When CsCdBr3 in P63/mmc (+0.5% uniaxial strain along [0001]) is calculated with PBEsol, the E_strain is 0.030 meV atom⁻¹ and the applied uniaxial stress (σ > 0 for tension) is 0.147 GPa.

We ran PBE on Sr4ScNbSe8 in C2/m, No. 12 and found that its formation energy from the elements is -1.52 eV per atom.

We ran optB88-vdW on RbLaF4 in R-3m, No. 166 (biaxially strained by +1.6% in the (0001) plane) and found that its volume is 19.5 A^3/atom. Measurements on unstrained RbLaF4 (Pnma) find a volume of 16.84 Å³/atom (295 K, diffraction).

We ran LDA on Ce3Ga in Pm-3m, No. 221 (under 1.5 GPa pressure) and found that its volume is 21.9 A^3/atom.

When ZnGa6SiN8 in P-42m, No. 111 (+3.6% shear deformation between [110] and [001]) is calculated with AM05, the harmonic mean of the directional hole effective masses is 0.501 m0.

We ran PBE on YInAlN3 in P21 and found that its mean In-site bond distance (CN = 4) is 2.194 angstrom.

When TiSiC2 in P63mc (+1.5% uniaxial strain along [0001]) is calculated with PET-OMat-S (machine-learned potential), the E_strain is 2.633 meV atom⁻¹ and the applied uniaxial stress (σ > 0 for tension) is 4.629 GPa.

We ran WC on ordered Sc0.6Ga0.4N in C2/m, No. 12 (biaxially strained by -2.25% in the (001) plane) and found that its conduction-band effective mass is 0.41 m0.

We ran LDA on RuCoCu4Al6 in P2/m, No. 10 and found that its formation energy from the elements is -0.22 eV per atom.

When PbSiCl6 in C2 is calculated with PBE+D3(BJ), the theoretical direct band gap is 3.591 eV.

We ran MACE-MPA-0 (machine-learned potential) on Ga5AlP4As2 in Cm, No. 8 and found that its formation energy from the elements is -0.43 eV per atom.

When β-V2H in C2/m, No. 12 (biaxially strained by +1.5% in the (001) plane) is calculated with AM05, the theoretical VBM–CBM gap is 0.00 eV. Measurements on unstrained VH0.5 (alloy) find a band gap of 0 eV (a metal, no gap).

We ran r²SCAN on LiGaAsCl in I2_12_12_1, No. 24 (under 6 GPa pressure) and found that its theoretical VBM–CBM gap is 1.32 eV.

When BaMn5O7 in P6_3mc, No. 186 is calculated with PBE+U, the highest spin moment of any atom is 4.490 Bohr magnetons.

When Ag2CuSn in Pmm2, No. 25 (under uniaxial strain of +1% in the [001] direction) is calculated with PBEsol, the volume is 16.9 A^3/atom.

We ran PBE on Ta3Nb2VN6 in P3 and found that its average DOS within approximately ±0.4 eV of the Fermi level is 0.160 states/eV per atom.

We ran PBEsol on HfTi2NbSi8 in Amm2 and found that its volume is 14.6 A^3/atom.

We ran SCAN on Tl3AsSe3 in R3m and found that its volume is 29.9 A^3/atom. In experiments on it, the volume is 28.50 Å³/atom (diffraction).

We ran SevenNet-l3i5 (machine-learned potential) on In3GaN2As2 in R3m, No. 160 and found that its wavenumber of the lowest-lying optical phonon at the Brillouin zone centre (negative if imaginary) is 20.33 cm^-1.

When Fe3GeS4O in P-6m2, No. 187 (biaxially strained by +1.2% in the (0001) plane) is calculated with MACE-MPA-0 (machine-learned potential), the E_strain is 2.098 meV atom⁻¹ and the ⟨σ∥⟩ (tension positive) is 1.564 GPa.

When Ta2NbW3 in Cmmm, No. 65 (biaxially strained by -2% in the (001) plane) is calculated with PBEsol, the volume is 16.2 A^3/atom.

When CoCuSn2 in P-6m2, No. 187 is calculated with PBE, the volume is 18.1 A^3/atom.

We ran PET-OMAD-S (machine-learned potential) on TiNb3Si2C6 in P3m1 (remark: without LO-TO splitting) and found that its ω_max(Γ) is 788 cm^-1.

When CsRbClI in P4mm, No. 99 (biaxially strained by -2.4% in the (001) plane) is calculated with PBEsol (remark: without LO-TO splitting), the ω_max(Γ) is 105 cm^-1.